Simulation summary

According to PET-OMat-S (machine-learned potential), Ir2CaSiP [#107] has a formation energy of -0.90 eV/atom.
According to PBEsol, A15 AuV3 ((110) plane strained biaxially by -1.6%) has a lowest zone-center optical phonon frequency (negative if imaginary) of 83.50 cm-1.
According to vdW-DF-cx, Al3PtRhRu [#38] ((001) plane strained biaxially by +3%) has a N(E) within ~0.2 eV of EF of 0.244 states/eV per atom.
At the GLLB-SC level, CuSrSeF [#129] shows a theoretical Eg (direct) of 2.923 eV. As measured, CuSrSeF (P4/nmm) has a band gap of 2.8 eV (film, UV-vis-NIR optical transmission).